Computed values

Q: What does r²SCAN+rVV10 give for 2H-CGe (wurtzite-type initial configuration)?
A: The volume is 12 Å³/atom.

Task: estimate the r2SCAN result for inverse Heusler Mn2CoAl (F-43m) (+2.4% biaxial strain in the (001) plane) (remark: doubtful).
Answer: volume 13 Å³/atom

When Li2AuTl (F-43m) is measured, the volume is 17.56 Å³/atom (diffraction).
Task: estimate the PET-OMAD-S (machine-learned potential) result for Li2AuTl (F-43m).
Answer: volume 17 Å³/atom

Q: What does vdW-DF2 give for CdSnO2 (cadmium tin oxide) (P4mm)?
A: The volume is 20 Å³/atom.